Simulation summary

When AuTa₅ (P2/m) is calculated with rev-vdW-DF2, the calculated bandgap is 0.00 eV. We ran PBEsol+SOC on Fe₂ErSi₂ (I4/mmm) (+2% biaxial strain in (001), no Poisson relaxation) and found that its calculated bandgap is 0.00 eV. We ran r2SCAN meta-GGA on NaK2Rb2F5 (C2/m) and found that its calculated bandgap is 6.61 eV. We ran PBEsol+DMFT on CoPd2Ni (P4/mmm) and found that its calculated bandgap is 0.00 eV. We ran DSH on Al4GeO8 (C2/m) (+1% uniaxial strain along [100]) and found that its calculated bandgap is 8.01 eV. When AgZnPd₁₀ (C2/m) is calculated with r2SCAN meta-GGA, the calculated bandgap is 0.00 eV. We ran HSE06 hybrid DFT on Al₂CuW₃ (P2/m) (at the lattice parameters of Ti₃CuAl₂) and found that its calculated bandgap is 0.00 eV. When GaAl₃Mo₄Zr₄ (Amm2) (+2.4% biaxial strain in (001), no Poisson relaxation) is calculated with DFT-LDA, the calculated bandgap is 0.00 eV. When In₂CuNb (P4/mmm) is calculated with OFR2, the calculated bandgap is 0.00 eV. We ran rVV10 on FeMn₂CrTa₂ (C2/m) and found that its calculated bandgap is 0.00 eV. We ran MS-PBEl on Zn₂Pb₃Se₅ (R3m) (at the lattice parameters of Pb₃Zn₂S₅) and found that its calculated bandgap is 0.44 eV. We ran HSE06 hybrid DFT on ordered BaSe₁.₅S₀.₅ (P1) and found that its calculated bandgap is 1.65 eV. We ran GW (G₀W₀@HSE06) on TaTe₂H (R3m) and found that its calculated bandgap is 1.82 eV. When SnAgSeF (P4/nmm) is calculated with HSE06 hybrid DFT, the calculated bandgap is 1.67 eV. When AlZn₂NaO₄ (I4̄2m) is calculated with HSE06 hybrid DFT, the calculated bandgap is 3.85 eV. When MgBr₂ (I4̄2d) (at the lattice parameters of MgCl₂) is calculated with HISS, the calculated bandgap is 5.98 eV. In the lab, unstrained MgBr2 (P-3m1) shows a band gap of 8.2 eV. We ran r2SCAN+SOC on Pb₂PtCaO₆ (Cmmm) (at 7.5 gigapascals) and found that its calculated bandgap is 0.00 eV. When WOCl₄ (I4) is calculated with rVV10, the calculated bandgap is 1.81 eV. When InYSi₂O₇ (C2) is calculated with HSE06 hybrid DFT, the calculated bandgap is 5.52 eV. We ran HSE06+D3(BJ) on TlSiS₃ (P3̄1m) (+1.5% biaxial strain in (0001), no Poisson relaxation) and found that its calculated bandgap is 0.88 eV. We ran DFT-LDA on hexagonal LiO (biaxially strained by -1% in the (112̄0) plane) and found that its calculated bandgap is 2.16 eV. In the lab, unstrained LiO (P63/mmc) shows an optical gap of 3.0 eV (powder, 295 K, UV/Vis diffuse reflectance). When Pt₃TiS₆Te₂ (P3m1) is calculated with DFT (PBEsol), the calculated bandgap is 0.00 eV. When Cu₂MgGeTe₄ (I4̄2m) is calculated with LDA (VWN), the calculated bandgap is 0.00 eV. When ordered Mg₀.₆Hg₀.₄Se (R3m) is calculated with HSE06 hybrid DFT, the calculated bandgap is 1.32 eV.